First-principles data

Mn2FePb3 [Cmmm] by DFT (r2SCAN) -> magnetic moment 1.7 μ_B/atom
La4RhAg3 [Pmm2], -0.75% biaxial strain in the (100) plane by DFT (r2SCAN) -> DOS within ~0.2 eV of E_F 0.825 states/eV per atom, strain energy per atom 0.701 meV atom⁻¹, average of the two in-plane principal stresses (tension taken as positive) -0.538 GPa
KTlO [C2/m], -0.8% uniaxial strain along [100] by DFT (r2SCAN) -> atomic volume 23 Å³/atom [measured: unstrained KTlO (C2/m): volume 23.41 Å³/atom (diffraction)]
Cd5ZnS2Te4 [P3m1] by DFT-PBEsol -> length of lattice vector a 4.380 Å, c-axis lattice parameter 21.54 Å, theoretical density 5.576 g/cm³, mean distance to the closest neighbouring atom 2.615 Å
C4H10N2S4 [P2_1/c], +3% shear strain between [010] and [001] by DFT (LDA) -> CBM effective mass 1.29 m_e
Ag3Cd2AsO6 [C2/m], +3.6% shear strain between [010] and [100] by CHGNet 0.3.0 (machine-learned potential) -> strain energy per atom 1.472 meV atom⁻¹, tangential stress 0.884 GPa
Mn2Se3 [R-3] by hybrid DFT (HSE06) (remark: doubtful: it includes the strain energy of another functional's geometry) -> formation energy from the elements -0.4 eV atom⁻¹
KTlCdSnS4 [I222] by hybrid DFT (HSE06) -> calculated electronic band gap 3.3 eV
Hf2CS MAX phase [P6_3/mmc], -3% biaxial strain in the (0001) plane by DFT (LDA) -> DOS within ~0.2 eV of E_F 0.156 states/eV per atom, strain energy per atom 31.52 meV atom⁻¹, average of the two in-plane principal stresses (tension taken as positive) -12.24 GPa
Ta3NbO10 [Cm], +1.6% biaxial strain in the (001) plane by vdW-DF-cx (remark: doubtful) -> CBM effective mass 0.41 m_e
SBr3 [Cm] by HSE06+D3 -> calculated electronic band gap 2.3 eV
PtTa2S2Se4 [P3m1] by DFT (LDA) -> DOS within ~0.2 eV of E_F 0.719 states/eV per atom
Hf4Cu3 [I4/mmm] by PET-OMAD-S (machine-learned potential) -> lowest optical-branch frequency at the BZ center (negative for an imaginary mode) 52.93 1/cm
Mn4Fe3Al [Immm] by MACE-MPA-0 (machine-learned potential) (remark: without LO-TO splitting) -> ω_max(Γ) 338 1/cm
Mg2Zn6SeSTe6 [Cm], on the lattice of Cd2Zn6SeSTe6 by DFT (r2SCAN) -> hole effective mass m_h* harmonically averaged over directions 0.284 m_e
UPd2Si2 [I4/mmm], +3.6% biaxial strain in the (001) plane, other dimensions held by DFT-PBEsol -> magnetic moment 0.0 μ_B/atom
CsMnVF6 [P-31c] by hybrid DFT (HSE06) -> magnetic moment 0.8 μ_B/atom
CeFeSi2 [Cmcm] by DFT (r2SCAN) -> length of lattice vector a 4.039 Å, b-axis length 16.63 Å, c-axis lattice parameter 3.993 Å, theoretical density 6.245 g/cm³, mean distance to the closest neighbouring atom 2.469 Å
Rb2Cd2SbBi [P4mm], on the lattice of Rb2Cd2AsBi by DFT-PBEsol -> second-order elastic constant C33 44.57 GPa, second-order elastic constant C44 6.20 GPa, isotropic Poisson ratio (VRH) 0.332, v_L (polycrystal) 2.703 km/s, polycrystalline shear wave velocity 1.355 km/s, θ_D from the mean sound velocity 142.7 K
Cs2K3AuO2Te [P-4m2] by r²SCAN+D3(BJ)-ATM (remark: without LO-TO splitting) -> ω_max(Γ) 581 1/cm
Ba2TaSnO6 [P4/mmm] by DFT-PBEsol (remark: without LO-TO splitting) -> ω_max(Γ) 654 1/cm
K2ZnCoH6 [P-3m1] by DFT (r2SCAN) -> formation energy from the elements -0.2 eV atom⁻¹
Cs3MoO3H3 [R3], +2% uniaxial strain along [1-100] by MACE-MPA-0 (machine-learned potential) (remark: doubtful: the cell's symmetry or starting geometry may have kept it from a lower structure) -> strain energy per atom 0.851 meV atom⁻¹, tension-positive uniaxial stress 0.627 GPa
Mg8TiSi3Se16 [Pm] by evGW0@r²SCAN -> calculated electronic band gap 3.6 eV
SrLa2Ag3Au3 [P-62m] by PET-OMat-S (machine-learned potential) -> formation energy from the elements -0.6 eV atom⁻¹
NiLi2Mn2O6 [R3] by PET-OMat-S+D3(BJ) (machine-learned potential) -> atomic volume 10 Å³/atom [measured: NiLi2Mn2O6 (Cmce): volume 9.74 Å³/atom (diffraction)]
NaBiTi2O6 [R3], +2.4% biaxial strain in the (0001) plane by PBEsol+U -> calculated direct gap E_g,dir 2.685 eV [measured: unstrained NaBiTi2O6 (alloy, R3c): band gap 3.26 eV (diffuse reflectance)]
Sn3Pb3S2Te4 [Pm], -1% uniaxial strain along [100] by DFT-PBEsol -> atomic volume 30 Å³/atom
Hf2MoWO10 [Pm], +1% biaxial strain in the (001) plane by DFT (r2SCAN) (remark: doubtful) -> CBM effective mass 0.95 m_e
InGa4N3Sb2 [Imm2] by DFT-PBEsol -> atomic volume 18 Å³/atom
Au2SiSe2S [Cmc2_1] by hybrid DFT (HSE06) (remark: doubtful: it relaxed to a cell whose proportions differ from the given one's by over 8%) -> calculated electronic band gap 2.4 eV
FePt2Ni6 [C2/m] by MACE-MPA-0 (machine-learned potential) -> lowest optical-branch frequency at the BZ center (negative for an imaginary mode) 95.25 1/cm